{"compound": "CaBe2Ge2", "space_group": "P4/nmm", "method": "WC", "volume [Å3/atom]": 15.6, "experimental value": "volume 16.03 Å³/atom (diffraction)"}
{"compound": "ordered SiSe₁.₅S₀.₅", "space_group": "C2", "method": "PBE", "volume [Å3/atom]": 26.4}
{"compound": "AlBSb₂", "space_group": "R3m", "method": "r²SCAN", "volume [Å3/atom]": 23.8}
{"compound": "ferroelectric orthorhombic HfO₂", "method": "PBEsol", "volume [Å3/atom]": 11.0, "experimental value": "HfO2 (P21/c): volume 11.53 Å³/atom (diffraction)"}
{"compound": "2H-CuGaO₂", "space_group": "P6₃/mmc", "method": "SevenNet-l3i5 (machine-learned potential)", "volume [Å3/atom]": 11.4, "experimental value": "CuGaO2 (R-3m): volume 11.32 Å³/atom (diffraction)"}
{"compound": "MnRh", "space_group": "Pm-3m", "method": "PBEsol", "volume [Å3/atom]": 13.5, "experimental value": "volume 14.20 Å³/atom (diffraction)"}
{"compound": "Li₂AgGe", "space_group": "Fm3̄m", "method": "PBEsol", "volume [Å3/atom]": 14.7, "experimental value": "Li2AgGe (R-3m): volume 15.20 Å³/atom (150 K, diffraction)"}
{"compound": "Na₂TaNbO₆", "space_group": "P4/m", "method": "LDA", "volume [Å3/atom]": 11.5}
{"compound": "Sb₄SeS₂Te₃", "space_group": "Cm", "method": "PBEsol", "volume [Å3/atom]": 28.0}
{"compound": "TaAs", "space_group": "I41md", "method": "PBE", "volume [Å3/atom]": 17.6}
{"compound": "Bi₂Te₂Se", "space_group": "R3m", "method": "PBE+D3(BJ)", "volume [Å3/atom]": 31.6}
{"compound": "InGaAlP₃", "space_group": "C222₁", "method": "r²SCAN", "volume [Å3/atom]": 22.1}
{"compound": "Cs₂Li₂BrCl₃", "space_group": "P4̄m2", "method": "PBE", "volume [Å3/atom]": 30.8}
{"compound": "ellisite (Tl3AsS3)", "space_group": "R3m", "method": "r²SCAN", "volume [Å3/atom]": 27.6, "experimental value": "volume 26.41 Å³/atom (diffraction)"}
{"compound": "TiWAl₄", "space_group": "Amm2", "method": "EAM (force field)", "volume [Å3/atom]": 17.0}
{"compound": "NaLiTiMoO₆", "space_group": "R3", "method": "PET-MAD-S 1.6+D3(BJ) (machine-learned potential)", "volume [Å3/atom]": 10.7}
{"compound": "Hf₂PbSiO₈", "space_group": "I4̄m2", "method": "PBEsol", "volume [Å3/atom]": 12.2}
{"compound": "CuIn₂PS₂", "space_group": "I4̄m2", "method": "PBEsol", "volume [Å3/atom]": 22.3}
{"compound": "zinc-blende GaN", "method": "Stillinger-Weber (force field)", "volume [Å3/atom]": 11.5, "experimental value": "GaN (P63mc): volume 11.52 Å³/atom (diffraction)"}
{"compound": "SnGe2O6", "space_group": "C2", "method": "SevenNet-0 (machine-learned potential)", "volume [Å3/atom]": 15.6}
{"compound": "HfSiO4", "space_group": "I41/amd", "method": "r²SCAN", "volume [Å3/atom]": 10.8, "experimental value": "volume 10.73 Å³/atom (diffraction)"}
{"compound": "LuReNiAl", "space_group": "F-43m", "method": "MACE-MPA-0 (machine-learned potential)", "volume [Å3/atom]": 15.7}
{"compound": "Ba₂SiGeO₆", "space_group": "P2₁", "method": "PBEsol", "volume [Å3/atom]": 16.3}
{"compound": "TaW₃", "space_group": "Fm3̄m", "method": "PBE", "volume [Å3/atom]": 16.4}
{"compound": "RuSeTe", "space_group": "Pmn2₁", "method": "PBE", "volume [Å3/atom]": 21.0}
{"compound": "Fe₂PtPdB₂", "space_group": "Fmm2", "method": "PBE", "volume [Å3/atom]": 10.9}
{"compound": "Ta₃WMo₂", "space_group": "Amm2", "method": "r²SCAN", "volume [Å3/atom]": 16.8}
{"compound": "ordered BiSb₀.₅As₁.₅", "space_group": "Cm", "method": "SevenNet-l3i5 (machine-learned potential)", "volume [Å3/atom]": 29.7}
{"compound": "Ba₃SrTaNbO₉", "space_group": "P3m1", "method": "r²SCAN", "volume [Å3/atom]": 15.6}
{"compound": "MgZnH₃F", "space_group": "Cm", "method": "PBE", "volume [Å3/atom]": 10.2}
{"compound": "HfZrW₂O₈", "space_group": "C222", "method": "PBEsol", "volume [Å3/atom]": 12.5}
{"compound": "monoclinic AlGaO₃", "space_group": "C2/m", "method": "PBEsol", "volume [Å3/atom]": 9.9}